CaCuGe2O6 (C2/c) was studied in r²SCAN+U+rVV10, where its largest atomic magnetic moment equals 0.76 Bohr magnetons, its magnetic polarization J equals 0.00 T and its energy by which FM order is favored over the best competing order equals -4 meV per magnetic atom.
β-SnF2 (P212121) was studied in r2SCAN, where its electronic dielectric permittivity εel (r2SCAN meta-GGA) equals 3.24.
Mn2Co3Sb4 (P42/m) was studied in r2SCAN, where its largest atomic magnetic moment equals 3.68 Bohr magnetons, its magnetic polarization J equals 0.75 T, its absolute spin polarisation at the Fermi level equals 25 % and its energy by which FM order is favored over the best competing order equals 38 meV per magnetic atom.
Within r²SCAN+rVV10, NaBiS2 (P2/c) is found to have an average volume per atom of 23.2 Å^3/atom.
La4Sb3Te (Pmmm) was studied in r²SCAN+rVV10, where its surface energy of the most stable facet and termination equals 0.62 J/m^2 and its work function of the most stable termination of the lowest-energy surface equals 3.08 eV.
Within r²SCAN+rVV10, Li5RhPd4In6 (F-43m) is found to have a bulk modulus B0 of 89 GPa.
ZnIn2SnN4 (Pmn21) was studied in HSE06, where its average volume per atom equals 14.4 Å^3/atom.
Experimentally, MgSiN2 (Pna21) has a band gap of 5.6 eV (wurtzite-type superstructure, orthorhombic, powder, X-ray absorption and emission spectroscopy). β-NaFeO2-type MgSiN2 was studied in HSE06, where its calculated VBM–CBM gap equals 5.55 eV.
A (010)-oriented surface of La2NiSi2 (Cmcm) (spin-paired calculation) was studied in r2SCAN, where its E_vac − EF equals 2.24 eV.
As measured, ZnSiP2 (I-42d) has a band gap of 2.1 eV (chalcopyrite). chalcopyrite-type ZnSiP2 was studied in HSE06, where its calculated VBM–CBM gap equals 1.99 eV.
Within r2SCAN, In2VO4(AsO4) (Pmmn) is found to have a shear modulus μ of 45 GPa and a Young's modulus (Y) of 115 GPa.
A (011)-oriented surface of RaSiSe3 (Pnma) was studied in r2SCAN, where its surface energy equals 0.30 J/m^2.
Within r²SCAN+rVV10, Sr2BiO4 (Pbam) is found to have a bulk modulus B0 of 103 GPa.
Within r2SCAN, TaMoC (P4/nmm) is found to have an average volume per atom of 12.8 Å^3/atom.
Within r2SCAN, Ba2V2Te2O11 (P21/m) is found to have a net magnetization of 0.00 Bohr magnetons per atom.
Ag2SnCl6 (R-3) was studied in r²SCAN+rVV10, where its crystallographic density Dx equals 4.22 g cm⁻³, its energy above the convex hull of competing phases equals -38 meV per atom and its cohesive energy equals 2.96 eV per atom.